First-principles data

* NiFeSe₂ [P4̄m2]: rev-vdW-DF2 (remark: not the ground state) computed energy band gap 0.00 eV
* HfZr₂WF₁₂ [R3̄m]: PBEsol computed energy band gap 0.00 eV
* Rb₃K₃Ag₂O₂ [Pmmm]: r²SCAN computed energy band gap 0.36 eV
* Na₂LiScF₆ [Fm3̄m]: r²SCAN computed energy band gap 7.13 eV
* W3MoO12 [P4], -0.75% biaxial strain in the (001) plane: HSE06@PBE computed energy band gap 2.27 eV
* Si₅C₃Ge₂ [R3m], (0001)-plane biaxial strain: -1%: PBEsol computed energy band gap 0.00 eV
* ordered MoS₁.₅Se₀.₅ [P3̄m1], (0001)-plane biaxial strain: +3%: GW (G₀W₀@PBE) computed energy band gap 0.80 eV; vs measured: MoS1.5Se0.5 (alloy, P63/mmc): optical gap = 1.79 eV (1 layer, photoluminescence)
* ZnGeN2 [R3m], +2.25% shear strain between [11-20] and [1-100]: PBE0 (remark: doubtful: the step to a band edge, which was taken from another method's bands, may not hold here) computed energy band gap 0.90 eV; vs measured: unstrained ZnGeN2 (orthorhombic, Pna21): band gap = 3.3 eV
* SrMg₂P₂ [P3̄m1], cell parameters taken from SrMg₂As₂: HSE06@PBE computed energy band gap 2.24 eV
* TaRuCo₂ [P4/mmm], +3.6% shear, axes [110] and [001]: LDA computed energy band gap 0.00 eV
* zinc-blende CdS, biaxially strained by -1.5% in the (110) plane, cell otherwise fixed: GW (G₀W₀@PBE) computed energy band gap 1.99 eV; vs measured: unstrained CdS (sphalerite, F-43m): band gap = 2.4 eV
* Sr2ZrTiO6 [Fm-3m]: GW (G₀W₀@PBE) computed energy band gap 3.88 eV
* ScInO₃ [R3c]: HSE06 computed energy band gap 4.42 eV
* RuFe₂Pd [P4/mmm], 2 GPa: PBE (remark: doubtful) computed energy band gap 0.00 eV
* ordered Mg₀.₅Zn₀.₅Cu₃ [P4/mmm], biaxially strained by +1.6% in the (110) plane, cell otherwise fixed: PBEsol computed energy band gap 0.00 eV
* YCu₂Lu [Fm3̄m]: PBE+U computed energy band gap 0.00 eV
* W₂Cr₅N₇ [P6̄m2]: PBEsol computed energy band gap 0.00 eV
* TiO₂ (anatase), +1% [110] uniaxial strain, lateral dimensions fixed: GW (G₀W₀@PBEsol) computed energy band gap 3.57 eV; vs measured: unstrained TiO2 (anatase, I41/amd): band gap = 3.2 eV (bulk)
* ZnSiO₃ [R32], +4.5% [112̄0] uniaxial strain, lateral dimensions fixed: PBEsol computed energy band gap 2.72 eV
* Pb₂TiSnO₆ [P4mm]: HSE06 computed energy band gap 2.93 eV
* TiTa₂W₃ [P2/m], (100)-plane biaxial strain: -1.2%: LAK computed energy band gap 0.00 eV
* CdSiO3 [Pmn21], at 2 GPa: r²SCAN computed energy band gap 2.46 eV; vs measured: CdSiO3 (P21/c) at ambient pressure: band gap = 5.1 eV (powder, 10 K, synchrotron UV-VUV luminescence excitation edge)
* CsRbSr2I6 [P4/mmm], at 4 GPa: PBE computed energy band gap 3.70 eV
* GeC₂O₆ [C2]: HSE06 computed energy band gap 6.17 eV